At the revPBE level, zirconium oxysulfide (P2<sub>1</sub>3) shows a calculated smallest direct gap of 3.147 eV. According to PBEsol, the (100) surface of SiGeO4 (P21) (13.0 Å film) has a calculated smallest direct gap of 1.335 eV. At the LDA level, a (010) slab of ordered Zr<sub>0.5</sub>Ti<sub>0.5</sub>O<sub>2</sub> (Pc) (4.9 Å thick layer) shows a calculated smallest direct gap of 3.327 eV. Experimentally, bulk Zr0.5Ti0.5O2 (alloy, Pbcn) has a band gap of 3.65 eV (diffuse reflectance at room temperature). At the HSE06 level, a (100) slab of Hg<sub>2</sub>MgSeTe<sub>2</sub> (I-4m2) (9.2 Å thick layer) shows a calculated smallest direct gap of 1.551 eV. According to GLLB-SC, a two-dimensional structure of ordered SnSe<sub>0.5</sub>Te<sub>0.5</sub> (P2<sub>1</sub>/m) (2-layer-thick film) has a calculated smallest direct gap of 1.573 eV. At the HSE06@PBE level, a (001) slab of zincospiroffite (Zn<sub>2</sub>Te<sub>3</sub>O<sub>8</sub>) (5.8 Å thick layer) shows a calculated smallest direct gap of 4.880 eV. At the PBE level, the (11-20) surface of In4AlAs2Sb3 (R3m) (9.0 Å film) shows a calculated smallest direct gap of 0.776 eV. At the PBEsol level, Li2TaNbO6 (R-3) shows a calculated smallest direct gap of 2.972 eV. According to PBE+rVV10L, a two-dimensional structure of 1T-SnSSe (1-layer slab) has a calculated smallest direct gap of 1.377 eV. According to r2SCAN, a sheet of 3R-MoSe2 (R3m) (3 layers) has a calculated smallest direct gap of 1.506 eV. When bulk MoSe2 (P63/mmc) is measured, the smallest direct gap is 1.47 eV (single crystal, optical absorption). At the HSEsol level, a (11-20) slab of TlBiSeTe (R3m) (6.5 Å thick layer) (remark: doubtful: the step to a band edge, which was taken from another method's bands, may not hold here) shows a calculated smallest direct gap of 0.507 eV. At the WC level, a (10-10) slab of wurtzite mercury sulfide (P6<sub>3</sub>mc) (3.6 Å thick layer) shows a calculated smallest direct gap of 1.404 eV. Experimentally, bulk HgS (P3121) has a band gap of 2.1 eV (red form). At the PBE0@PBE level, a (11-20) slab of wurtzite tin carbide (P6<sub>3</sub>mc) (5.3 Å layer with hydrogen surface passivation) shows a calculated smallest direct gap of 4.869 eV. At the PBEsol level, a (10-11) slab of ilmenite cadmium titanate (17.4 Å thick layer) shows a calculated smallest direct gap of 2.851 eV. In the lab, CdTiO3 (R-3) shows a band gap of 4.03 eV (film, 174.85 nm, UV-Vis transmission). According to PBEsol, a (100) slab of IrSbTe (Pca2<sub>1</sub>) (6.4 Å thick layer) has a calculated smallest direct gap of 0.528 eV. According to PBE0@PBE, a sheet of β-GaS (P63/mmc) (1 layer) has a calculated smallest direct gap of 4.474 eV. As measured, bulk GaS (P63/mmc) has a smallest direct gap of 2.8 eV (298 K, approximate one-photon absorption edge). According to PBE0@PBE, the (11-20) surface of CdZn3S2Se2 (P3m1) (10.0 Å film) has a calculated smallest direct gap of 3.313 eV. At the rVV10 level, a two-dimensional structure of orthorhombic antimony selenide (2-layer-thick film) shows a calculated smallest direct gap of 0.823 eV. When bulk Sb2Se3 (Pnma) is measured, the smallest direct gap is 1.22 eV. According to HSE06@PBE, ordered Ga<sub>0.2</sub>Al<sub>0.8</sub>P<sub>0.8</sub>As<sub>0.2</sub> (Cm) has a calculated smallest direct gap of 2.465 eV. According to PBE+D3(BJ)+SOC, a two-dimensional structure of beta-gallium selenide (P6<sub>3</sub>/mmc) (1-layer slab) has a calculated smallest direct gap of 2.121 eV. Measurements on bulk GaSe (P63/mmc) find a smallest direct gap of 1.97 eV (powder, diffuse reflectance). According to HSE06@PBE, a (010) slab of ordered Hf<sub>0.5</sub>Zr<sub>0.5</sub>O<sub>2</sub> (Pc) (10.1 Å thick layer) has a calculated smallest direct gap of 5.322 eV. At the PBEsol level, a (10-10) slab of rhombohedral gallium fluoride (4.3 Å thick layer) shows a calculated smallest direct gap of 4.255 eV. As measured, bulk GaF3 (rhombohedral, R-3c) has a band gap of 9.6 eV. According to PBE, a (10-10) slab of hafnium carbide (P6<sub>3</sub>mc) (9.8 Å thick layer) (remark: doubtful: the gap is so narrow that the bands may be crossed or inverted) has a calculated smallest direct gap of 0.259 eV. According to HSE06, a two-dimensional structure of rhombohedral bismuth selenide (2-layer-thick film) has a calculated smallest direct gap of 0.942 eV. In the lab, Bi2Se3 (tetradymite-type, 2 quintuple layers, R-3m) shows an optical gap of 0.8 eV (few layers, film, 2 layers, optical absorption).